Crystal, Space group, measured, Method, Atomic volume [A^3/atom]
HgCd3Te4, I-42m, -, r2SCAN, 33.0
Rb2U2O7, P21/c, volume 17.53 Å³/atom (diffraction), r2SCAN, 17.9
Ni2BeP2 (nickel beryllium phosphide), I4/mmm, -, r2SCAN, 12.3
KNa2Nb2O2(PO4)3, C2/c, -, r2SCAN, 12.8
Pb2SnGeTe4, Cmmm, -, r2SCAN+rVV10, 31.7
zircon-type ScAsO4, I41/amd, -, r2SCAN+D4, 11.4
Tl2Cu2TiSe4 (thallium copper titanium selenide), P42/mcm, -, r2SCAN, 24.6
Ti4Pd3Si4, Pm, -, r2SCAN, 15.5
Hf2MoSi2, P4/mbm, -, r2SCAN, 16.6
In2Al2BiAs3 (indium aluminum bismuth arsenide), P3m1, -, optB86b-vdW, 27.9
Li8CuN3, P6/mmm, -, r2SCAN+rVV10, 10.6
BaI2, Fm-3m, BaI2 (Pnma): volume 42.18 Å³/atom (diffraction), r2SCAN+rVV10, 46.7